Computed values

| compound | space group | functional | result | experiment |
|---|---|---|---|---|
| monoclinic K₂FeVO₅ | P2₁ | r2SCAN+U | calculated smallest direct gap 3.37 eV | - |
| monoclinic Cs₂PtAu₂(CN)₄ | C2/m | r2SCANh | calculated smallest direct gap 3.23 eV; calculated band gap with SOC 3.04 eV; mass per unit volume 5.11 g/cm^3; formation energy with respect to competing phases 184 meV per atom | - |
| rhombohedral CsRbK₄P₂ | R3̄m | hybrid DFT (HSE06) | calculated smallest direct gap 1.95 eV | - |
| Cs2KAuF6 | P4/mmm | hybrid DFT (HSE06) | calculated smallest direct gap 2.33 eV | - |
| Cs3TiCl4F2 | I4/mmm | DFT (PBE) | calculated smallest direct gap 0.95 eV | - |
| cubic TlCuS | P2₁3 | hybrid DFT (HSE06) | calculated smallest direct gap 1.93 eV; calculated band gap with SOC 1.51 eV | - |
| LiBeP | F-43m | hybrid DFT (HSE06) | calculated smallest direct gap 3.57 eV | - |
| monoclinic LaTiN₂F | Cc | r2SCANh | calculated smallest direct gap 2.49 eV; mass per unit volume 5.99 g/cm^3; formation energy with respect to competing phases 53 meV per atom | - |
| rock-salt CsF | Fm-3m | hybrid DFT (HSE06) | calculated smallest direct gap 7.54 eV | - |
| orthorhombic Ca₂Ga₂O₅ | Ima2 | hybrid DFT (HSE06) | calculated smallest direct gap 4.02 eV | - |
| tetragonal K₃NaS₂ | P4₂/mcm | HSEsol | calculated smallest direct gap 3.22 eV; mass per unit volume 1.87 g/cm^3; formation energy with respect to competing phases 40 meV per atom | - |
| K3ZnPH2 | Imm2 | r2SCANh | calculated smallest direct gap 1.64 eV; mass per unit volume 1.96 g/cm^3 | - |
| orthorhombic Cs₂CuNbSe₄ | Fddd | hybrid DFT (HSE06) | calculated smallest direct gap 2.54 eV | - |
| orthorhombic AgIO₃ (silver(I) iodate) | Pnma | hybrid DFT (HSE06) | calculated smallest direct gap 4.17 eV | AgIO3 (Pca21): band gap = 3.4 eV (approximate value) |
| FeO | C2/c | hybrid DFT (HSE06) | calculated smallest direct gap 2.29 eV; mass per unit volume 5.86 g/cm^3 | FeO (wüstite, NaCl type, Fm-3m): density = 5.7 g/cm³ (iron-deficient Fe1-xO) |
| orthorhombic BaCdO₂ | Pnma | hybrid DFT (HSE06) | calculated smallest direct gap 2.45 eV; mass per unit volume 6.92 g/cm^3; formation energy with respect to competing phases -26 meV per atom | - |
| monoclinic PoI₄ (polonium(IV) iodide) | C2/c | hybrid DFT (HSE06) | calculated smallest direct gap 2.26 eV | - |
| tetragonal PtI₂ (platinous iodide) | I4₁/a | HSE06+D3 | calculated smallest direct gap 2.16 eV; mass per unit volume 8.21 g/cm^3 | PtI2 (P21/c): density = 7.65 g/cm³ |
| orthorhombic InOBr (indium oxide bromide) | Pmmn | DFT (PBE) | calculated smallest direct gap 2.21 eV | - |
| tetragonal KRuO₄ (potassium tetraoxoruthenate(VII)) | I4₁/a | DFT (r2SCAN) | calculated smallest direct gap 0.39 eV | - |
| Se2Br | Cm | hybrid DFT (HSE06) | calculated smallest direct gap 1.87 eV | - |
| MgSiN2 | Pmc21 | r2SCANh | calculated smallest direct gap 4.71 eV; mass per unit volume 3.18 g/cm^3; formation energy with respect to competing phases 74 meV per atom | MgSiN2 (Pna21): smallest direct gap = 6.35 eV (film, optical transmittance), density = 3.12 g/cm³ (X-ray density, X-ray powder diffraction) |
| orthorhombic SbSCl (antimony sulfochloride) | Pmc2₁ | hybrid DFT (HSE06) | calculated smallest direct gap 2.30 eV | - |
| triclinic VMoO₄F₂ | P1̄ | r2SCAN+rVV10 | calculated smallest direct gap 0.46 eV | - |